Calculated properties

## Al3In2P5 (R3m), -0.75% isotropic strain within the (10-10) plane
r2SCAN results
lattice constant c: 48.63 Å
density: 3.471 g/cm³
mean distance to the nearest neighbour: 2.400 Å
shortest distance from P to its first shell of neighbours: 2.342 Å
longest distance from P to its first shell of neighbours: 2.545 Å
strain normal to the (10-10) plane: 0.526 %

## Mg2SnS4 (I-42m), +3.6% biaxial strain in the (100) plane
HSE06 results
lattice constant c: 10.89 Å
density: 2.680 g/cm³
mean distance to the nearest neighbour: 2.420 Å
shortest distance from S to its first shell of neighbours: 2.400 Å
longest distance from S to its first shell of neighbours: 2.472 Å
strain normal to the (100) plane: -4.607 %
expt.: unstrained Mg2SnS4 (orthorhombic, Pnma): density = 3.237 g/cm³ (single crystal, calculated from X-ray cell)

## CO2 (P42/mnm)
r2SCAN+rVV10 results
lattice constant c: 4.602 Å
density: 1.806 g/cm³
mean distance to the nearest neighbour: 1.161 Å
shortest distance from C to its first shell of neighbours: 1.161 Å
longest distance from C to its first shell of neighbours: 1.161 Å
expt.: CO2 (dry ice, Pa-3): density = 1560 kg/m³

## Fe2NiSe4 (C2/m), -1.5% isotropic strain within the (001) plane
r2SCAN results
remark: doubtful
lattice constant c: 6.276 Å
density: 6.647 g/cm³
mean distance to the nearest neighbour: 2.452 Å
shortest distance from Fe to its first shell of neighbours: 2.427 Å
longest distance from Fe to its first shell of neighbours: 3.015 Å

## BiSbAs2 (R3m)
rev-vdW-DF2 results
remark: doubtful
lattice constant c: 23.79 Å

## FeGa3 (P42/mnm), -1.5% uniaxial strain along [100]
HSE06 results
lattice constant c: 6.504 Å
density: 7.155 g/cm³
mean distance to the nearest neighbour: 2.343 Å
shortest distance from Fe to its first shell of neighbours: 2.312 Å
longest distance from Fe to its first shell of neighbours: 2.722 Å
mean transverse strain: 0.456 %
expt.: unstrained FeGa3 (P42/mnm): a = 6.253, c = 6.546 Å (1.5 K, neutron powder diffraction)

## ZnSeO4 (I41/a)
r2SCAN results
remark: doubtful
lattice constant c: 14.84 Å

## NbMo2CrN4 (P3m1)
r2SCAN results
remark: doubtful: two programs disagree under PBEsol
lattice constant c: 11.12 Å
mean distance from the Nb site to its 6 nearest neighbours: 2.207 Å

## Zr5Se4 (I4/m), +1% uniaxial deformation along [110]
r2SCAN results
lattice constant c: 3.654 Å
density: 6.386 g/cm³
mean distance to the nearest neighbour: 2.776 Å
shortest distance from Se to its first shell of neighbours: 2.758 Å
longest distance from Se to its first shell of neighbours: 2.888 Å
mean transverse strain: -0.328 %

## V5Se4 (I4/m), +1.5% uniaxial strain along [100]
r2SCAN results
lattice constant c: 3.330 Å
density: 6.567 g/cm³
mean distance to the nearest neighbour: 2.490 Å
shortest distance from Se to its first shell of neighbours: 2.464 Å
longest distance from Se to its first shell of neighbours: 2.651 Å
mean transverse strain: -0.499 %

## Bi2Lu2Cs2S (I4/mmm), +1.6% uniaxial deformation along [100]
r2SCAN results
lattice constant c: 19.79 Å
density: 6.585 g/cm³
mean distance to the nearest neighbour: 3.071 Å
shortest distance from S to its first shell of neighbours: 2.581 Å
longest distance from S to its first shell of neighbours: 2.631 Å
mean transverse strain: -0.284 %

## ZnTiLa2As2O2 (P-4m2), -1.5% uniaxial deformation along [100]
r2SCAN results
lattice constant c: 9.288 Å
density: 6.214 g/cm³
mean distance to the nearest neighbour: 2.456 Å
shortest distance from As to its first shell of neighbours: 2.548 Å
longest distance from As to its first shell of neighbours: 2.567 Å
mean transverse strain: 0.435 %